Calculated properties

the Boltzmann equation for a metal (r2SCAN, scaled by Ziman's formula, with PBEsol's spin-orbit correction) predicts that SrAu2Sb2 [P21/m] has a r2SCAN Ziman electron-phonon resistivity at 77 K, SOC-corrected where applicable of 14.76 μΩ-cm.

strained cells' levels (r2SCAN, without spin-orbit coupling) gives MgBeSn2P4 [I-4] a hole deformation potential of 1.9 eV.

r2SCAN+rVV10 gives ordered GeSe0.75S0.25 [P-1] a computed bandgap energy of 1.11 eV. Experimentally, GeSe0.75S0.25 (alloy, Pnma) has a band gap of 1.27 eV (nanostructure, diffuse reflectance).

r²SCAN gives Hf4AlC2 [Cmcm] a shear modulus μ of 115 GPa and a Young's modulus of 280 GPa.

r2SCAN+rVV10 gives Pb5Bi2Te8 [P-3m1] a volumetric mass density of 7.96 g/cc, a signed distance to the hull of all other phases (positive above) of 4 meV atom⁻¹ and a cohesive energy per atom of 3.12 eV atom⁻¹.

r²SCAN predicts that ordered Ge0.75Si0.25 [P-4m2] has a magnetic moment per atom of 0.00 μB/atom.

r2SCAN+rVV10 gives BaIn2Bi [Cmcm] a volume per atom of 33.9 Å^3/atom.

r2SCANh predicts that strontium indium sulfide [Fddd] has a magnetic moment per atom of 0.00 μB/atom.